1. RbNaPb2As2 (P3m1, trigonal): r2SCAN+rVV10 mn* parallel to the (001) plane 0.23 mₑ, c-axis electron effective mass 0.47 mₑ
2. Cu2MnSiS4 (Pmn21, orthorhombic): r²SCAN maximum local spin magnetic moment μ_spin within a sphere 4.17 Bohr magnetons, energy difference E_non-AM − EAM between the most stable non-altermagnetic and altermagnetic orders -5.4 meV per magnetic atom; vs lab value: ordered moment = 4.1 μB (for Mn, give or take 0.1, at 2 K, by neutron diffraction, on a powder)
3. SrMnGe2O6 (C2/c, monoclinic): r2SCAN+U Vzz at the Sr nucleus 7.02 ×10²¹ V/m², quadrupole asymmetry parameter for strontium 0.24, magnitude of e²qQ/h at the Sr site 51.8 MHz, max. NQR freq. (Sr) 8.59 MHz, Vzz at the Mn nucleus 1.28 ×10²¹ V/m², quadrupole asymmetry parameter for manganese 0.92
4. C16H22O14P4Pr2 (P-1, triclinic): r2SCAN+rVV10 mh* (2° from b) 1.4 mₑ, hole effective mass at 9° from the normal to the ab plane 19 mₑ, valence-band hole effective mass at an angle of 2° to the reciprocal axis a* 45 mₑ
5. Ba2TeS (P4/mmm, tetragonal): r2SCAN+rVV10 distance to the convex hull 93 meV per atom, E_coh 4.70 eV/atom, density ρ 4.71 g/cm^3, ΔHf (incl. SOC) -2.185 eV/atom
6. MgCo4O8 (C2, monoclinic): r2SCAN+U DOS effective mass md* of the conduction band 2.2 mₑ, effective density of states for electrons at room temperature 8e+19 per cm³, energy offset of the next same-spin conduction band 0.02 eV, hole eff. mass 4.2 mₑ, valence band DOS mass 5.0 mₑ, effective density of states at the valence band edge at room temperature 2.8e+20 per cm³
7. Cu3Ni4ZrO12 (Im-3, cubic): r2SCAN+U mean atomic volume 9.2 Å^3/atom
8. Na4PuMo4O16 (I41/a, tetragonal): r2SCAN shifted to the HSE06 gap direct absorption onset at α = 1 μm⁻¹ 3.52 eV, calculated excess of the optical onset over the energy gap 0.06 eV, direct absorption onset at α = 10 μm⁻¹ 5.31 eV, α_direct at λ = 589 nm 0.00 per μm, η_max of an ideal 0.5 μm thick solar cell (direct transitions only) 0.8 %
9. NbPt5 (Cmmm, orthorhombic): r²SCAN resistivity × MFP, worst axis 15.2 ×10⁻¹⁶ Ω m²
10. LaPd7Zn5 (Imm2): r²SCAN unscreened Drude ħω_p 3.91 eV, minimum unscreened plasma energy over polarizations 3.77 eV, plasmonic quality factor −ε1/ε2 at 633 nm 0.18, αs (opaque sample) 37 %, visible light transmittance of a 10 nm film 26 %, width of the hyperbolic region 0.00 eV
11. Au2MnAl (P4/mmm): r²SCAN width of the hyperbolic region 0.00 eV, average interband ε₂ between 800 and 2500 nm 30
12. La2YNi2 (P4/mbm, tetragonal): r²SCAN mean atomic volume 24.0 Å^3/atom